Calculated properties

With r2SCAN, we obtain for LaY6MoSi8O28 (P1) a bulk modulus K of 116 GPa.
With HSE06, we obtain for In11(CN2)3N9 (P31m) a calculated energy gap of 1.2 eV.
Calculations on triclinic Nb$_3$S$_4$ (P-1) with r2SCAN+rVV10 yield a net magnetic moment μ of 0.0 Bohr magnetons per atom.
With r2SCAN, we obtain for monoclinic BaN$_4$ScThZr (P2/m) a formation energy from the elements of -1.5 eV per atom.
With HSE06, we obtain for tetragonal BeMg$_2$Te$_4$Zn (I-4) a calculated minimum direct band gap of 3.11 eV.
With r2SCAN, we obtain for Ge2 Sb1 Te1 Zr2 (Pmma) a bulk modulus K of 98 GPa.
Calculations on hexagonal Ir$_5$Y$_4$ (P6$_3$/mmc) with r2SCAN (remark: the magnetic order is undecided) yield a highest magnetic moment on any atom of 0.22 Bohr magnetons, a J$_s$ of 0.00 T, an unsigned degree of spin polarisation at E$_F$ of 0.00 % and an energy of the lowest non-ferromagnetic order relative to the ferromagnetic state of 0.0 meV per magnetic atom.
Calculations on triclinic Cd$_3$O$_6$Sb$_2$ (P-1) with r2SCAN yield a formation energy from the elements of -1.2 eV per atom.
With r2SCAN, we obtain for tetragonal Be$_4$F$_{16}$HgMg$_3$ (P-4) a bulk modulus K of 93 GPa.
With RPBE, we obtain for the (010) surface of V2Se9 (C2/c) a ΔE_H (RPBE) of 0.55 eV.
With r2SCAN+rVV10, we obtain for the (331) surface of Zn4Te3Se (P-43m) a surface energy per unit area of 0.6 J/m2.
With r2SCAN+U, we obtain for ε-Fe$_2$O$_3$ a rigidity modulus of 66 GPa and a modulus of elasticity of 176 GPa. In experiments on Fe2O3 (R-3c), the Young's modulus is 228 GPa (298 K). In experiments on Fe2O3 (hematite, R-3c), the shear modulus is 92.8 GPa (298 K).
With r2SCAN, we obtain for orthorhombic BeOsSi(011) surface (Pnma) a surface energy per unit area of 1.6 J/m2.
Calculations on tetragonal H$_{32}$I$_7$IrN$_8$O$_{32}$ (P-4) with HSE06+D3 (remark: the magnetic order is undecided) yield a net magnetic moment μ of 0.0 Bohr magnetons per atom.
Calculations on Tl4Ag3AuTi2Te8 (P222) with r2SCAN+rVV10 yield a formation energy from the elements of -0.4 eV per atom.
With r2SCAN, we obtain for the (11-20) surface of MgSO3 (R-3) a surface energy per unit area of 0.4 J/m2.